Computed values

In$_{2}$B$_{5}$N$_{6}$P (R3m, No. 160), using the Ga$_{2}$B$_{5}$N$_{6}$P cell parameters by HSE06 hybrid DFT → DOS near E$_{F}$ (about ±0.4 eV) 0.093 states/eV per atom
Sn$_{3}$Pt$_{3}$LaBa$_{2}$ (R32, No. 155) by LAK → average volume per atom 29.4 A^3/atom
AlW$_{2}$ (I4/mcm, No. 140) by mBEEF → average volume per atom 14.9 A^3/atom
TaLaSe$_{4}$ (Cmc2$_{1}$, No. 36) by HSE06 hybrid DFT → calculated smallest valence-to-conduction band gap at the same k-point 0.578 eV
AlCu$_{2}$Sc$_{3}$ (P4/mmm, No. 123) by DFT (PBEsol) → basal-plane resistivity scaling figure of merit (ρ$_{0λ}$) 11.94 10⁻¹⁶ Ω m², ρλ along the c-axis 18.73 10⁻¹⁶ Ω m², Poisson's ratio from the Hill-averaged bulk and shear moduli 0.284, isotropic aggregate V$_{P}$ 5.758 km s⁻¹, speed of sound (shear waves, polycrystal) 3.164 km s⁻¹, θ$_{D}$ from elastic constants 405.7 K
gold, uniaxial [110] strain of +1% by AM05 → average volume per atom 16.9 A^3/atom; vs lab value: unstrained Au (Fm-3m): volume = 16.88 Å³/atom (293 K, diffraction)
SnZn3Se2Te2 (Amm2) by DFT (PBEsol) (remark: without LO-TO splitting) → top zone-centre optical mode 219 cm⁻¹
ordered In$_{0.5}$Al$_{0.5}$P (R3m, No. 160), (11$\bar{2}$0) biaxial strain, ε = +2% by r2SCAN meta-GGA → minimum optical phonon frequency ω$_{min}$ at the Γ point (imaginary modes negative) 50.72 cm⁻¹, one-third of the trace of the high-frequency dielectric tensor 8.467, long-wavelength refractive index n$_{∞}$ averaged over polarisation directions 2.910; vs lab value: In0.5Al0.5P (alloy, F-43m): refractive index = 2.9251 (film, at 1735.21 nm, spectroscopic ellipsometry at 1.735 µm)
InCd$_{3}$La$_{6}$ (Pmm2, No. 25) by PET-MAD-S 1.6 (machine-learned potential) (remark: without LO-TO splitting) → top zone-centre optical mode 153 cm⁻¹
TaHf$_{3}$N (Pm$\bar{3}$m, No. 221) by MS0 → DOS near E$_{F}$ (about ±0.2 eV) 0.539 states/eV per atom
Al$_{2}$PtNi (P4/mmm, No. 123) by optB88-vdW → DOS near E$_{F}$ (about ±0.2 eV) 0.413 states/eV per atom, ⟨v$_{F}$⟩ 6.770 10⁵ m/s
GaIr$_{2}$TiLa (I$\bar{4}$m2, No. 119) by HSE06 hybrid DFT (remark: without LO-TO splitting) → top zone-centre optical mode 271 cm⁻¹
Na4BaSb2 (R-3m) by PET-OMat-S+D3(BJ) (machine-learned potential) → single-crystal elastic constant C44 13.32 GPa, Poisson's ratio from the Hill-averaged bulk and shear moduli 0.231, isotropic aggregate V$_{P}$ 3.545 km s⁻¹, speed of sound (shear waves, polycrystal) 2.097 km s⁻¹, θ$_{D}$ from elastic constants 221.9 K
ordered HfTa$_{0.5}$Nb$_{0.5}$Si$_{0.25}$Ge$_{0.75}$ (C2, No. 5) by PET-OMat-S (machine-learned potential) → Hill shear modulus 71.89 GPa, E$_{VRH}$ 187.1 GPa, largest normal-mode wavenumber at the simulation cell's Brillouin-zone center 339.5 cm⁻¹, mixing enthalpy with respect to Immm Hf$_{2}$TaNbGe$_{2}$ and Immm Hf$_{2}$TaNbSi$_{2}$ 0.99 meV per atom, Poisson's ratio from the Hill-averaged bulk and shear moduli 0.301, isotropic aggregate V$_{P}$ 4.710 km s⁻¹
Al4Nb7Mo (I4/mmm) by HSE06 hybrid DFT → DOS near E$_{F}$ (about ±0.4 eV) 0.566 states/eV per atom
HfSc$_{2}$Te$_{4}$ (Cmmm, No. 65), +2% biaxial strain in (001), no Poisson relaxation by SevenNet-0 (machine-learned potential) → E(ε) − E(0) 4.619 meV per atom, mean in-plane stress (negative in compression) 1.264 GPa